Simulation summary

When hexagonal Laves phase LaOs$_{2}$ is calculated with revTPSS, the lattice constant a is 5.329 Å and the lattice constant c is 9.149 Å. In the lab, it shows a = 5.419, c = 9.083 Å (MgZn2 type (C14)). When AgAsSe$_{2}$ (R$\bar{3}$m, No. 166) is calculated with BEEF-vdW, the lattice constant a is 3.955 Å and the lattice constant c is 20.083 Å. In experiments on it, a = 3.915, c = 20.376 Å (diffraction). When Heusler Co$_{2}$MnGe is calculated with vdW-DF3-opt2, the lattice constant a is 5.689 Å. Experiment gives it a = 5.743 Å (L2_1 full Heusler). We ran r2SCAN+D3 on monoclinic nickel diphosphide (C2/c, No. 15) (remark: D3 may have made this false) and found that its lattice constant a is 6.381 Å, its lattice constant b is 5.558 Å, its lattice constant c is 5.575 Å and its cell angle β is 119.34 degrees. In experiments on it, a = 6.374, b = 5.616, c = 5.629 Å (single crystal, 100 K, single-crystal X-ray diffraction, on the paper's own axes). We ran MS2 on K$_{2}$Sn$_{2}$S$_{5}$ (C2/c, No. 15) and found that its lattice constant a is 11.172 Å, its lattice constant b is 7.843 Å, its lattice constant c is 11.720 Å and its cell angle β is 108.29 degrees. When pentasilver orthoperiodate (Ag$_{5}$IO$_{6}$) (R$\bar{3}$c, No. 167) is calculated with r2SCAN0, the lattice constant a is 5.903 Å and the lattice constant c is 32.234 Å. Experimentally, it has a = 5.937, c = 32.147 Å (diffraction). When Ni3S4 (Fd-3m) is calculated with DFT-LDA, the lattice constant a is 9.221 Å. Experiment gives it a = 9.48 Å. When Re$_{2}$C (P6$_{3}$/mmc, No. 194) is calculated with rev-vdW-DF2, the lattice constant a is 2.851 Å and the lattice constant c is 9.870 Å. In the lab, it shows a = 2.842, c = 9.858 Å (powder XRD). We ran BLYP on NaNO2 (Imm2) and found that its lattice constant a is 3.698 Å, its lattice constant b is 5.491 Å and its lattice constant c is 5.654 Å. Measurements on NaNO2 (Imm2) find a = 3.518, b = 5.382, c = 5.535 Å (120 K, on the paper's own axes). When orthorhombic osmium diboride is calculated with r2SCAN+D3, the lattice constant a is 2.865 Å, the lattice constant b is 4.668 Å and the lattice constant c is 4.065 Å. Experiment gives OsB2 (Pmmn) a = 2.873 Å (powder XRD, on the paper's own axes). When lanthanum calcium oxoborate (Ca$_{4}$LaO(BO$_{3}$)$_{3}$) (Cm, No. 8) is calculated with r²SCAN, the lattice constant a is 8.147 Å, the lattice constant b is 16.047 Å, the lattice constant c is 3.628 Å and the cell angle β is 101.40 degrees. In experiments on it, a = 8.166, b = 16.076, c = 3.631 Å (295 K, powder XRD, on the paper's own axes). We ran rev-vdW-DF2 on T′-neodymium copper oxide (I4/mmm, No. 139) and found that its lattice constant a is 3.955 Å and its lattice constant c is 12.237 Å. Measurements on it find a = 3.943, c = 12.155 Å (X-ray powder diffraction).